Simulation summary

According to DFT-HSE06, Cs2Zn3TeS3 (C2/m) has a theoretical energy gap of 1.97 eV.
At the DFT-HSE06 level, PtZnO2 (P4_2/mmc) shows a theoretical energy gap of 1.78 eV.
At the DFT-r2SCAN level, InLi4 (I4/m) shows a theoretical energy gap of 0.00 eV.
According to DFT-HSE06, BaFrSb (P4/nmm) has a theoretical energy gap of 1.41 eV.
At the DFT-HSE06 level, CaBe4CdAs4 (P-3m1) shows a theoretical energy gap of 0.83 eV.
At the DFT-HSE06 level, In2SrS4 (Fddd) shows a theoretical energy gap of 3.19 eV.
At the DFT-r2SCAN level, MnPbK2Se4 (I-42m) shows a theoretical energy gap of 0.95 eV.
According to DFT-PBE, defect chalcopyrite Ga2CdSe4 has a theoretical energy gap of 1.34 eV. Experiment gives it a band gap of 2.43 eV.
At the DFT-PBE level, CoLiAsO4 (Pc) shows a theoretical energy gap of 0.83 eV.
At the r2SCAN+rVV10 level, TiTlSe2 (R3m) shows a theoretical energy gap of 0.00 eV.
According to DD-r2SCANH with spin-orbit coupling, Ba2Tl2O5 (Pnma) has a theoretical energy gap of 1.65 eV.
At the HSE06+D3 level, As2Se2S (P2_1) shows a theoretical energy gap of 1.44 eV. Experimentally, As2Se2S (amorphous) has an optical gap of 1.94 eV.
According to DFT-r2SCAN, TiScO3 (R-3) has a theoretical energy gap of 0.19 eV.
At the DFT-HSE06 level, Fe3As2P4 (Pnnm) shows a theoretical energy gap of 1.49 eV.
According to DFT-HSE06, PdLi2I6 (P-31m) has a theoretical energy gap of 1.20 eV.
At the DFT-HSE06 level, NbPb2LiO5 (P4mm) shows a theoretical energy gap of 2.90 eV.